Calculated properties

HSE06, on the structure from r2SCAN, of the electrons alone run on Li2O (space group Fm-3m) finished: refractive index from the HSE06 hybrid functional = 1.640, birefringence Δn calculated with HSE06 = 0.000; vs lab value: refractive index = 1.644 (at 589 nm, handbook value)